DFT results

[HSE12s] hexagonal Ti4InSnC2 (11-20) [P-6m2], 6.2 Å film (remark: doubtful: it includes the strain energy of another functional's geometry): surface energy per unit area = 2.3 J m-2
[HSE12s] NiRhF6 [R-3], (10-10) surface, 4.3 Å film: total magnetic moment per atom = 0.4 μB/atom
[HSE06] monoclinic Zn2ZrF8 (110) [C2/m], 11.2 Å film: CBM depth below vacuum = 3.3 eV
[HSE06] VMo2, slab model of the (010) surface, about 11 Å thick ({110} on the underlying cubic axes), with Cr for the outermost V: DOS near EF (about ±0.2 eV) = 0.555 states/eV per atom
[r2SCAN] CaZrF6 [Cmme]: lattice parameter a = 7.502 Å, b lattice parameter = 10.55 Å, lattice parameter c = 5.173 Å
[r2SCAN] U2CrN3 [Immm], (010) surface, 3.7 Å film: workfunction = 2.7 eV
[PBEsol] tetragonal Sc5Pt4Ga [P4/mmm]: formation energy from the elements = -1.1 eV per atom
[r2SCAN+rVV10] orthorhombic MoCo3 (100) [Pmmn], 8.0 Å film (remark: doubtful: it includes the strain energy of another functional's geometry): surface energy per unit area = 3.0 J m-2
[r2SCAN] tetragonal Co2AuS4 [I4_1/amd], Mn atom occupying an Au lattice site, 1 in 4: DOS near EF (about ±0.4 eV) = 0.373 states/eV per atom, electron spin polarization in an energy window around EF = 12.98 %, net μ_spin per cell = 4.034 Bohr magnetons, largest on-site spin moment = 3.957 Bohr magnetons
[EAM (force field)] D024 TiPd3 [P63/mmc]: volume = 16 Å³ per atom [observed: TiPd3 (Pm-3m): volume = 13.94 Å³/atom (diffraction)]
[SevenNet-l3i5 (machine-learned potential)] monoclinic Ta5Cu [C2/m] (remark: doubtful: it relaxed to a cell whose proportions differ from the given one's by over 8%): formation energy from the elements = 0.1 eV per atom
[HSE06] tetragonal ordered Hf0.8Zr0.2C (110) [I4/mmm], 6.9 Å film: DOS near EF (about ±0.2 eV) = 0.089 states/eV per atom
[r2SCAN-L] trigonal ordered Cd0.625Zn0.375S0.375Se0.625 [P3m1], Te atom occupying a S lattice site (site 1 of 3), 1 in 9 (remark: doubtful: it includes the strain energy of another functional's geometry): substitution energy = 0.3 eV
[LDA] Hf2Se3 [C2/c], (010) surface, 11.1 Å film: workfunction = 4.3 eV
[r2SCAN] Pt3Al2 [P63/mmc]: DOS near EF (about ±0.4 eV) = 0.208 states/eV per atom
[AM05] TaNbMoRh [F-43m], neutral Rh-on-Nb antisite, 32-atom cell: DOS near EF (about ±0.4 eV) = 0.828 states/eV per atom
[r2SCAN+rVV10] tetragonal LiBaBi [P4/nmm], neutral Li vacancy, 24-atom cell, from the pure elements: E_form = 1.5 eV
[r2SCAN+SOC] trigonal ordered Sr0.5Ca0.5ZnSi [P-3m1], neutral Si vacancy, 24-atom cell: DOS near EF (about ±0.4 eV) = 0.356 states/eV per atom
[HSE06] YPt2Ge2 [P4/nmm], neutral C interstitial, 30-atom cell: DOS near EF (about ±0.4 eV) = 0.342 states/eV per atom
[HSE06] orthorhombic Hf5ScAu8 [Amm2]: formation energy from the elements = -0.6 eV per atom
[PET-MAD-S 1.6+D3(BJ) (machine-learned potential)] monoclinic MgSb2F8 [C2/m]: lowest zone-center optical phonon frequency (negative if imaginary) = 61.57 cm-1
[HSE06] rhombohedral Pd8AuSn6 (0001) [R-3], 10.9 Å film: computed bandgap energy = 0.0 eV
[PBEsol] orthorhombic TaWO4 (100) [Pmn2_1], 6.9 Å film (remark: doubtful: the cell isn't fully relaxed): DOS near EF (about ±0.2 eV) = 0.184 states/eV per atom
[PBEsol] Mn4C [Pm-3m] (remark: doubtful): DOS near EF (about ±0.4 eV) = 0.870 states/eV per atom, electron spin polarization in an energy window around EF = 44.46 %, largest on-site spin moment = 3.140 Bohr magnetons